{"compound": "Ta5NbC6", "space_group": "Pmmm", "method": "DFT-PBE", "cell length a [Å]": 3.163, "b-axis length [Å]": 4.483, "unit-cell parameter c [Å]": 9.509, "density [g cm⁻³]": 13.18, "average distance from each atom to its closest neighbor [Å]": 2.234, "minimum first-shell distance around C [Å]": 2.229}
{"compound": "GeSi2O6", "space_group": "C222", "method": "DFT-r2SCAN", "cell length a [Å]": 5.118, "b-axis length [Å]": 9.016, "unit-cell parameter c [Å]": 5.650, "density [g cm⁻³]": 2.864, "average distance from each atom to its closest neighbor [Å]": 1.622}
{"compound": "GeSi2C3", "space_group": "P3m1", "method": "DFT-PBE", "cell length a [Å]": 3.148, "unit-cell parameter c [Å]": 7.971, "density [g cm⁻³]": 4.000, "average distance from each atom to its closest neighbor [Å]": 1.815}
{"compound": "B27 iron monoboride", "system": "under biaxial strain of -1.2% in the (100) plane", "method": "DFT-PBE", "cell length a [Å]": 5.482, "b-axis length [Å]": 2.913, "unit-cell parameter c [Å]": 3.947, "density [g cm⁻³]": 7.026, "average distance from each atom to its closest neighbor [Å]": 1.950, "minimum first-shell distance around Fe [Å]": 2.122, "experiment": "FeB (Pnma): a = 5.502, b = 2.948, c = 4.06 Å (300 K, diffraction, on the paper's own axes); unstrained FeB (Pnma): density 6.75 g/cm³"}
{"compound": "LiRh2As", "space_group": "Fm-3m", "system": "under 6 GPa pressure", "method": "DFT-PBEsol", "cell length a [Å]": 5.800, "density [g cm⁻³]": 9.792, "average distance from each atom to its closest neighbor [Å]": 2.512, "minimum first-shell distance around As [Å]": 2.512, "longest center-to-vertex distance in the As coordination polyhedron [Å]": 2.512, "volume change [%]": -2.900}
{"compound": "SnZnO2", "space_group": "Pm", "system": "at 8 GPa", "method": "r2SCAN+D3(BJ)", "cell length a [Å]": 4.600, "b-axis length [Å]": 3.197, "unit-cell parameter c [Å]": 10.81, "density [g cm⁻³]": 6.800, "average distance from each atom to its closest neighbor [Å]": 2.035, "minimum first-shell distance around Zn [Å]": 1.971}
{"compound": "Ge2InGaTe5", "space_group": "P3m1", "system": "at 3 GPa", "method": "rVV10", "cell length a [Å]": 4.198, "unit-cell parameter c [Å]": 16.34, "density [g cm⁻³]": 6.447, "average distance from each atom to its closest neighbor [Å]": 2.891}
{"compound": "Ca2Mn3Ni9As7", "space_group": "P-6", "method": "DFT-PBE", "cell length a [Å]": 9.492, "unit-cell parameter c [Å]": 3.836}
{"compound": "PbZnO2", "space_group": "P4mm", "system": "under 6 GPa pressure", "method": "rev-vdW-DF2", "cell length a [Å]": 3.989, "unit-cell parameter c [Å]": 3.591, "density [g cm⁻³]": 8.850, "average distance from each atom to its closest neighbor [Å]": 2.111, "mean distance d_avg of the 4 nearest atoms from the Pb site [Å]": 2.408}
{"compound": "CaZn2Sb2", "space_group": "P-3m1", "method": "DFT-PBE", "cell length a [Å]": 4.496, "unit-cell parameter c [Å]": 7.474, "density [g cm⁻³]": 5.259, "average distance from each atom to its closest neighbor [Å]": 2.823, "minimum first-shell distance around Zn [Å]": 2.721, "longest center-to-vertex distance in the Zn coordination polyhedron [Å]": 2.814, "experiment": "a = 4.434, c = 7.449 Å (trigonal CaAl2Si2 type, 173 K, single crystal x-ray diffraction)"}
{"compound": "Pt2LiAg3H4", "space_group": "C2", "method": "DFT-PBEsol", "cell length a [Å]": 4.674, "b-axis length [Å]": 10.39, "unit-cell parameter c [Å]": 4.680, "density [g cm⁻³]": 10.88, "average distance from each atom to its closest neighbor [Å]": 1.792, "β (conventional cell) [°]": 103.2}
{"compound": "SnMoSe4", "space_group": "P2/m", "method": "rev-vdW-DF2", "cell length a [Å]": 5.733, "b-axis length [Å]": 3.563, "unit-cell parameter c [Å]": 6.908, "density [g cm⁻³]": 6.251, "average distance from each atom to its closest neighbor [Å]": 2.582, "β (conventional cell) [°]": 92.89}
{"compound": "FeCoO2", "space_group": "P4/mmm", "system": "+0.75% biaxial strain in the (001) plane", "method": "DFT-PBEsol", "remark": "not the ground state", "cell length a [Å]": 3.012, "unit-cell parameter c [Å]": 4.156, "density [g cm⁻³]": 6.463, "average distance from each atom to its closest neighbor [Å]": 2.078, "minimum first-shell distance around Fe [Å]": 2.078, "longest center-to-vertex distance in the Fe coordination polyhedron [Å]": 2.130}
{"compound": "NiAl7", "space_group": "Cmmm", "system": "uniaxially strained by -1% along [100]", "method": "DFT-PBE", "cell length a [Å]": 7.594, "b-axis length [Å]": 11.68, "unit-cell parameter c [Å]": 2.781, "density [g cm⁻³]": 3.333, "average distance from each atom to its closest neighbor [Å]": 2.624, "minimum first-shell distance around Al [Å]": 2.570}
{"compound": "SnReSe4", "space_group": "P-3m1", "method": "rev-vdW-DF2", "cell length a [Å]": 3.698, "unit-cell parameter c [Å]": 11.76, "density [g cm⁻³]": 7.399, "average distance from each atom to its closest neighbor [Å]": 2.633, "minimum first-shell distance around Sn [Å]": 2.702, "longest center-to-vertex distance in the Sn coordination polyhedron [Å]": 2.702}
{"compound": "W2MoO9", "space_group": "P-3m1", "system": "-1.2% biaxial strain in the (11-20) plane", "method": "DFT-PBEsol", "cell length a [Å]": 5.342, "unit-cell parameter c [Å]": 6.505, "density [g cm⁻³]": 6.209, "average distance from each atom to its closest neighbor [Å]": 1.878, "minimum first-shell distance around O [Å]": 1.844, "longest center-to-vertex distance in the O coordination polyhedron [Å]": 1.914}
{"compound": "ZrO2", "space_group": "P42/nmc", "system": "+2.4% uniaxial strain along [001]", "method": "DFT-PBEsol", "cell length a [Å]": 3.578, "unit-cell parameter c [Å]": 5.300, "density [g cm⁻³]": 6.031, "average distance from each atom to its closest neighbor [Å]": 2.067, "minimum first-shell distance around Zr [Å]": 2.067, "longest center-to-vertex distance in the Zr coordination polyhedron [Å]": 2.067, "experiment": "unstrained ZrO2 (tetragonal, P42/nmc): a = 5.11 Å (face-centred fluorite-type cell), density 6.1 g/cm³ (high-temperature form)"}
{"compound": "ordered Ta0.5Nb0.5MoAs2", "space_group": "Pm", "system": "under biaxial strain of -3.6% in the (001) plane", "method": "DFT-PBE", "cell length a [Å]": 5.898, "b-axis length [Å]": 3.331, "unit-cell parameter c [Å]": 6.767, "density [g cm⁻³]": 9.562, "average distance from each atom to its closest neighbor [Å]": 2.536, "minimum first-shell distance around Ta [Å]": 2.557}
{"compound": "RuCuAl4", "space_group": "P4/mmm", "method": "DFT-PBEsol", "cell length a [Å]": 4.265, "unit-cell parameter c [Å]": 5.396, "density [g cm⁻³]": 4.610, "average distance from each atom to its closest neighbor [Å]": 2.518, "minimum first-shell distance around Ru [Å]": 2.515, "longest center-to-vertex distance in the Ru coordination polyhedron [Å]": 2.698}
{"compound": "CoNiAl", "space_group": "Cm", "system": "under biaxial strain of -2% in the (001) plane", "method": "DFT-PBE", "cell length a [Å]": 12.11, "b-axis length [Å]": 2.729, "unit-cell parameter c [Å]": 4.155, "density [g cm⁻³]": 6.998, "average distance from each atom to its closest neighbor [Å]": 2.408, "minimum first-shell distance around Co [Å]": 2.380}
{"compound": "GeScSbSe4", "space_group": "I-4m2", "system": "uniaxially strained by -1.2% along [001]", "method": "DFT-PBEsol", "cell length a [Å]": 5.558, "unit-cell parameter c [Å]": 10.81, "density [g cm⁻³]": 5.521, "average distance from each atom to its closest neighbor [Å]": 2.715, "minimum first-shell distance around Ge [Å]": 2.777, "longest center-to-vertex distance in the Ge coordination polyhedron [Å]": 2.781}
{"compound": "HfSn3O8", "space_group": "C2/m", "method": "DFT-PBEsol", "cell length a [Å]": 9.569, "b-axis length [Å]": 6.431, "unit-cell parameter c [Å]": 4.784, "density [g cm⁻³]": 7.474, "average distance from each atom to its closest neighbor [Å]": 2.066, "β (conventional cell) [°]": 90.15}
{"compound": "HfTa2Nb2N5", "space_group": "I4mm", "method": "DFT-PBEsol", "cell length a [Å]": 3.097, "unit-cell parameter c [Å]": 22.32, "density [g cm⁻³]": 12.35, "average distance from each atom to its closest neighbor [Å]": 2.180, "minimum first-shell distance around N [Å]": 2.141, "longest center-to-vertex distance in the N coordination polyhedron [Å]": 2.372}
{"compound": "FePdSb6", "space_group": "C2/m", "method": "DFT-PBE", "cell length a [Å]": 13.13, "b-axis length [Å]": 9.274, "unit-cell parameter c [Å]": 9.313, "β (conventional cell) [°]": 134.8}
{"compound": "C15 yttrium dialuminide", "method": "DFT-PBEsol", "cell length a [Å]": 7.808, "density [g cm⁻³]": 3.987, "average distance from each atom to its closest neighbor [Å]": 2.919, "minimum first-shell distance around Al [Å]": 2.760, "longest center-to-vertex distance in the Al coordination polyhedron [Å]": 2.760, "experiment": "a = 7.86 Å (MgCu2 type (C15)), density 3.933 g/cm³ (X-ray density)"}
{"compound": "WSiC2", "space_group": "P3m1", "system": "under biaxial strain of +1% in the (0001) plane", "method": "DFT-PBEsol", "cell length a [Å]": 3.123, "unit-cell parameter c [Å]": 11.03, "density [g cm⁻³]": 8.414, "average distance from each atom to its closest neighbor [Å]": 1.942, "minimum first-shell distance around W [Å]": 2.000, "longest center-to-vertex distance in the W coordination polyhedron [Å]": 2.100}
{"compound": "CdIn4As4S", "space_group": "R3m", "method": "DFT-r2SCAN", "cell length a [Å]": 4.296, "unit-cell parameter c [Å]": 52.49, "density [g cm⁻³]": 5.363, "average distance from each atom to its closest neighbor [Å]": 2.602, "minimum first-shell distance around As [Å]": 2.606, "longest center-to-vertex distance in the As coordination polyhedron [Å]": 2.661}
{"compound": "NiAs-type manganese selenide", "space_group": "P63/mmc", "system": "under biaxial strain of +1% in the (0001) plane", "method": "DFT-PBE", "cell length a [Å]": 3.822, "unit-cell parameter c [Å]": 6.113, "density [g cm⁻³]": 5.750, "average distance from each atom to its closest neighbor [Å]": 2.684, "minimum first-shell distance around Mn [Å]": 2.684, "longest center-to-vertex distance in the Mn coordination polyhedron [Å]": 2.684, "experiment": "unstrained MnSe (Fm-3m): density 5.45 g/cm³; unstrained MnSe (NiAs type, P63/mmc): a = 3.87, c = 6.3 Å (powder, 4.2 K, neutron diffraction)"}
{"compound": "Hf4Mn4P7", "space_group": "I4/mmm", "method": "DFT-PBE", "cell length a [Å]": 12.68, "unit-cell parameter c [Å]": 5.085}
{"compound": "ordered Ga0.5Al0.5P", "space_group": "P3m1", "system": "P3m1 configuration, 50% heteroatomic pairs", "method": "DFT-PBE", "cell length a [Å]": 3.884, "unit-cell parameter c [Å]": 25.55, "density [g cm⁻³]": 3.157, "average distance from each atom to its closest neighbor [Å]": 2.381}
{"compound": "K2LiOs2O6", "space_group": "R-3", "system": "uniaxially strained by -2.4% along [0001]", "method": "DFT-PBE", "cell length a [Å]": 5.462, "unit-cell parameter c [Å]": 17.96, "density [g cm⁻³]": 6.028, "average distance from each atom to its closest neighbor [Å]": 2.156, "minimum first-shell distance around O [Å]": 2.001, "longest center-to-vertex distance in the O coordination polyhedron [Å]": 2.009}
{"compound": "ScGeSbTe4", "space_group": "Cmme", "system": "under biaxial strain of +1.6% in the (001) plane", "method": "DFT-PBE", "cell length a [Å]": 8.598, "b-axis length [Å]": 12.02, "unit-cell parameter c [Å]": 8.493, "density [g cm⁻³]": 5.673, "average distance from each atom to its closest neighbor [Å]": 2.993, "minimum first-shell distance around Sc [Å]": 2.984}